Pb2CrSe2Te (space group P3m1) / r²SCAN / density of states N(E) averaged over approximately E$_{F}$ ± 0.2 eV 0.293 states/eV per atom / spin polarisation of the electronic states near the Fermi level -2.80 % / max. atomic spin moment m$_{s}$ 3.376 μB
tetragonal Sr$_{2}$CdInBi$_{4}$ (space group I-4m2, #119) / GGA-PBE / cell parameter a 4.881 Å / c lattice constant 21.57 Å / density 8.006 g/cm3 / average distance from each atom to its closest neighbor 3.328 Å
monoclinic SnZnO$_{2}$ (space group P2$_{1}$/m, #11) / LDA / cell volume per atom 14.4 Å³ per atom
monoclinic Hf$_{2}$ZrTi$_{2}$N$_{5}$ (space group Cm, #8), under biaxial strain of +1.2% in the (010) plane / GGA-PBE / distance from N to its farthest first-shell neighbor 2.322 Å / relative change in the (010) interplanar spacing -0.560 %
tetragonal In$_{3}$GaP$_{4}$ (space group P-4m2, #115), under biaxial strain of -1.6% in the (001) plane / r2SCAN+D3(BJ) / computed band gap 1.05 eV; vs measured: In0.75Ga0.25P (P63mc): band gap = 1.6 eV (nanostructure, 10 K, photoluminescence assigned to band-to-band emission)
tetragonal NaLaRu$_{2}$O$_{6}$ (space group P4/mmm, #123) / GGA-PBE / ΔH$_{f}$ -1.66 eV atom⁻¹
orthorhombic HfZrO$_{4}$ (space group Cmmm, #65) / LDA (remark: doubtful: it includes the strain energy of another functional's geometry) / total-energy difference E − E_Pban 51.59 meV atom⁻¹
orthorhombic In$_{2}$TeS (space group Ima2, #46), under biaxial strain of -2.4% in the (001) plane / GGA-PBEsol / cell volume per atom 27.0 Å³ per atom